First-principles data

Formula, Space group, Case, Functional, Remark, Result, experiment
rhombohedral As2 Fe1 La1 O6, No. 146, on the lattice of LaSb2FeO6, DFT-PBEsol, -, net moment 0.5 μB per atom, -
SnPbO3, Amm2, -2.4% biaxial strain in the (001) plane, AM05, -, mean electron mass 0.25 electron masses, -
tetragonal Cd4 S2 Se1 Te1, No. 99, -, PET-OMat-S (machine-learned potential), doubtful: it includes the strain energy of another functional's geometry, energy of formation -0.4 eV per atom, -
orthorhombic Ga4 S2 Se1 Te1, No. 40, -, MACE-MPA-0 (machine-learned potential), -, highest zone-centre vibration of the computed cell 322.2 cm⁻¹; energy relative to the Fmm2 order 14.19 meV/atom, -
monoclinic Cr1 Fe1 Si2, No. 4, -1.5% uniaxial strain along [100], rSCAN, -, theoretical band gap 0.0 eV, -
rhombohedral Ge1 O8 Ti3, No. 160, +1.2% biaxial strain in the (0001) plane, DFT (LDA), -, volume 23 Å³ per atom, -
HfZrFe2Al2, P-62m, -, PET-OMat-S (machine-learned potential), -, elastic constant C44 84.30 GPa; Poisson's ratio (Hill average) 0.353; longitudinal speed of sound in a polycrystal 4.999 km/s; transverse speed of sound in a polycrystal 2.380 km/s; elastic Debye temperature 319.1 K, -
tetragonal Ca1 O6 Pb1 Ru2, No. 121, -, DFT-PBE, -, net moment 0.3 μB per atom, -
trigonal Hg1 Pb1 Se1 Te1, No. 156, -, PET-OMat-S (machine-learned potential), -, lowest optical phonon at the zone centre (negative if imaginary) 18.24 cm⁻¹, -
rhombohedral ZnGeN2 (zinc germanium dinitride), No. 160, +2% uniaxial strain along [0001], DFT-PBEsol, without LO-TO splitting, top optical phonon 753 cm⁻¹, "unstrained ZnGeN2 (Pna21): highest zone-centre phonon = 785.9 cm⁻¹ (single crystal, polarized micro-Raman)"
hexagonal Mo1 Re1 S3 Se1, No. 187, -, PBE+D3(BJ), -, lattice constant a 3.138 Å; lattice constant c 24.69 Å; density 7.213 g/cm³; mean distance to the nearest neighbour 2.418 Å; shortest distance from S to its first shell of neighbours 2.362 Å; longest distance from S to its first shell of neighbours 2.399 Å, -
PbO (plumbous oxide), -, "two-dimensional (2D) nanosheet, +1% uniaxial strain along a shortest lattice vector", DFT-r2SCAN, without LO-TO splitting, top optical phonon 539 cm⁻¹, -